First-principles data

Crystal & Space group & Case & Method & Remark & Result & observed \\
\hline
Co2InGe & Fm-3m & (331) surface & r2SCAN & - & surface energy 0.83 J/m2 & - \\
ZrRhAs & F-43m & - & r2SCAN & - & computed band gap 1.48 eV & - \\
RbDyCdSe₃ & Cmcm & - & DD-RSH-CAM & 4f levels left out & computed band gap 3.66 eV & - \\
CaC2-type barium dioxide & - & - & r2SCAN for the defects, against the other code's G0W0 band edges & - & p-type doping limit above G0W0's valence-band top 0.85 eV & - \\
Cu₂Ta₄O₁₁ & C2/c & - & r2SCAN & - & shear modulus 44 GPa; Young's modulus 124 GPa & - \\
(210)-oriented HfPdSi surface & Pnma & - & r2SCAN & - & adsorption energy of H by r2SCAN -0.61 eV; adsorption energy of CO by r2SCAN -1.54 eV; adsorption energy of H less that of CO by r2SCAN 0.93 eV & - \\
MgAl₂GeN₄ & I-42m & - & DD-RSH-CAM & - & computed band gap by DD-RSH-CAM 5.50 eV & - \\
(118)-oriented W₂Mo₃ surface & I4/mmm & - & r2SCAN & - & work function 4.03 eV & - \\
Fe5Al8 & I-43m & - & r2SCAN & - & shear modulus 55 GPa; Young's modulus 144 GPa & - \\
(213)-oriented BiCu₂O₄ surface & I4₁/a & - & r2SCAN+rVV10 & may be polar & surface energy 1.25 J/m2 & - \\
Cu8Si & Cmcm & - & r2SCAN & - & volume 11.5 Å³/atom & - \\
scheelite-type strontium tungsten oxide & - & - & HSE06 & - & computed band gap 6.04 eV & - \\
Ca₈Mn₈TiSi₇O₃₂ & Cm & - & HSE06 & - & density 3.48 g/cm³; energy above competing phases 6 meV/atom & - \\
Sn₂GeSi & I-42d & - & r2SCAN & - & net magnetic moment 0.00 μB/atom & - \\
DyBiTe₃ & R3m & - & HSE06 & 4f levels left out & computed least direct gap 1.43 eV & - \\
ilmenite-type MnGeO3 & R-3 & - & r2SCAN & - & largest atomic moment 4.10 μB; magnetisation 0.00 T; lead of parallel spins over the best other order -59 meV per magnetic atom & ordered moment 4.6 μB (for Mn, at 4.2 K, by neutron diffraction, on a powder) \\